{"compound": "MgCd6ZnS8", "space_group": "P-42m", "method": "LC-ωPBE", "computed lowest direct band-gap energy E_dir [eV]": 7.475}
{"compound": "potassium scandium thallium fluoride K2ScTlF6", "space_group": "R3", "method": "hybrid DFT (HSE06)", "computed lowest direct band-gap energy E_dir [eV]": 5.811}
{"compound": "hafnium zirconium oxide Hf3ZrO8", "space_group": "I-42m", "system": "(001) biaxial strain, ε = -1%", "method": "DFT-LDA", "computed lowest direct band-gap energy E_dir [eV]": 4.454}
{"compound": "lanthanum yttrium oxide LaYO3", "space_group": "Pm-3m", "method": "hybrid DFT (HSE06)", "computed lowest direct band-gap energy E_dir [eV]": 3.466, "median energy of optical excitations [eV]": 7.915}
{"compound": "cubic Hf3N4", "system": "(110) biaxial strain, ε = +1.5%", "measured": "unstrained Hf3N4 (I-43d): band gap = 2.05 eV (soft X-ray absorption and emission spectroscopy)", "method": "GW (G₀W₀@PBEsol)", "computed lowest direct band-gap energy E_dir [eV]": 1.643}
{"compound": "Pb4Cd2O4BrCl3", "space_group": "P1", "system": "(010) biaxial strain, ε = -1.5%", "method": "r2SCAN+rVV10+SOC", "computed lowest direct band-gap energy E_dir [eV]": 2.750}
{"compound": "C6H9FO4", "space_group": "P2_12_12_1", "system": "pressurized to 4 GPa", "method": "GW (G₀W₀@r2SCAN)", "computed lowest direct band-gap energy E_dir [eV]": 7.679}
{"compound": "Pb5ZnSTe5", "space_group": "P3m1", "method": "PBE0", "computed lowest direct band-gap energy E_dir [eV]": 2.114}